DFT results

formula & space group & case & method & remark & result & experiment \\
\hline
Mg$_4$Co$_7$Ge & #38 & - & DFT (r2SCAN) & - & largest atomic moment 1.85 μB; magnetisation 0.79 T; size of the spin polarisation at Fermi level 48 %; lead of parallel spins over the best other order 43 meV per magnetic atom & - \\
CaY3CuAu3Si4 & P63/mmc & - & DFT-PBEsol & - & volume 19.8 Å³/atom & - \\
Sr3Cu2Mo4O16 & P-1 & - & r2SCAN+U & - & density 4.64 g/cm³; energy above competing phases 43 meV/atom & - \\
M'-dysprosium orthotantalate & - & ion: Cu, by: interstitial, directions: 1 & a search for hops corrected in HSE06 (with a learned potential, which alone relaxed some or all structures) & - & migration barrier for interstitial Cu along the easiest path, by HSE06 0.7 eV & - \\
chalcopyrite Ga$_{0.5}$Al$_{0.5}$As & - & hydrogen at an interstitial site ($\mathrm{H_{i}}$) & the study of a defect (r2SCAN, against HSE06's band edges) & - & defect's formation energy in mid-gap, under the growth that favours it 1.88 eV & - \\
Sb$_3$SeS$_3$ & #2 & - & r2SCAN+D4 & - & computed band gap 0.00 eV & - \\
PtSnS & #29 & - & hybrid DFT (HSE06) & - & computed least direct gap 1.22 eV; computed band gap with spin-orbit coupling 1.05 eV & - \\
KIn$_3$CrMo$_{11}$S$_{12}$ & #1 & - & r2SCAN+rVV10 & - & shear modulus 24 GPa; Young's modulus 62 GPa & - \\
Hf9W4Se & P63/mmc & - & hybrid DFT (HSE06) & - & computed band gap 0.00 eV & - \\
La$_2$SiC & #122 & - & DFT (r2SCAN) & - & shear modulus 35 GPa; Young's modulus 88 GPa & - \\
Co2Sb3As3 & R-3 & - & r2SCAN+rVV10 & - & volume 19.9 Å³/atom & - \\
tetradymite-type Sb$_2$Te$_2$Se & - & - & optB86b-vdW & - & volume 30.9 Å³/atom & volume = 30.32 Å³/atom (302 K, diffraction) \\
Ti$_2$V$_2$C$_3$ & #12 & (31-1) facet & DFT (r2SCAN) & - & work function 4.14 eV & - \\
WTeSe & #186 & (11-20) facet & r2SCAN+rVV10 & - & surface energy 1.08 J/m2 & - \\
Ba$_{31}$O$_{30}$(OH)Br & #107 & - & DFT (r2SCAN) & - & net moment 0.00 μB/atom & - \\
TaNb$_3$Co$_2$Si$_4$ & #25 & - & DFT (r2SCAN) & - & shear modulus 140 GPa; Young's modulus 347 GPa & - \\
Bi$_{16}$CuZr$_{15}$O$_{56}$ & #1 & - & DFT (r2SCAN) & the magnetic order is undecided & largest atomic moment 0.21 μB; magnetisation 0.01 T & - \\
KW2O4F5 & C2/c & (001) surface & r2SCAN+rVV10 & - & semilocal electron affinity 6.02 eV; semilocal ionisation energy 9.34 eV & - \\
KH$_2$S$_3$ & #2 & - & DFT (r2SCAN) & - & net moment 0.00 μB/atom & - \\
YCu$_7$O$_{12}$ & #204 & (211) facet & DFT (r2SCAN) & may be polar & surface energy 1.43 J/m2 & - \\
NiOs$_9$Cu$_6$Zn$_2$H$_2$ & #156 & - & DFT (r2SCAN) & - & density 15.60 g/cm³; energy above competing phases 89 meV/atom; cohesive energy 5.39 eV/atom; states at Fermi level 0.43 per eV per atom & - \\
SrCaTiO$_4$ & #57 & (010) facet & DFT (r2SCAN) & perhaps lowered by a distortion & surface energy 0.95 J/m2 & - \\
K$_5$SnO$_3$ & #12 & - & r2SCAN+rVV10 & - & energy of formation -1.34 eV/atom & - \\
Co21Cu6Al25Ge2 & Cmmm & - & DFT (r2SCAN) & - & density 6.39 g/cm³; energy above competing phases 25 meV/atom; cohesive energy 4.52 eV/atom; states at Fermi level 0.27 per eV per atom & - \\
CsLi$_2$Au$_4$ & #123 & - & DFT-PBEsol & - & shear modulus 17 GPa; Young's modulus 47 GPa & - \\
Li13W15N28 & R3 & - & DFT (r2SCAN) & - & energy of formation -0.75 eV/atom & - \\
Fe$_2$Au$_3$B & #11 & elements: metals & DFT (r2SCAN) & - & energy of the cheapest swap of two unlike atoms 0.83 eV & - \\
Be$_2$SiC$_2$ & #115 & hydrogen at an interstitial site ($\mathrm{H_{i}}$) & DFT (r2SCAN) & - & binding energy of one added H atom -1.86 eV; volume that one added H atom takes up 2.6 Å³; change of the cell's net moment with one H atom added 0.00 μB & - \\
NaLiLa$_4$Co$_2$O$_{12}$ & #2 & - & DFT (r2SCAN) & - & bulk modulus 102 GPa & - \\
Cu$_3$O$_2$(O$_2$) & #2 & - & r2SCAN+U+rVV10 & - & largest atomic moment 0.65 μB; magnetisation 0.00 T; lead of parallel spins over the best other order -49.3 meV per magnetic atom & - \\
Sc$_2$HfPb$_2$N$_2$ & #164 & - & r2SCANh & - & computed band gap 0.00 eV & - \\
SrLa$_2$Ga$_2$O$_7$ & #40 & - & DFT (r2SCAN) & - & energy of formation -2.97 eV/atom & - \\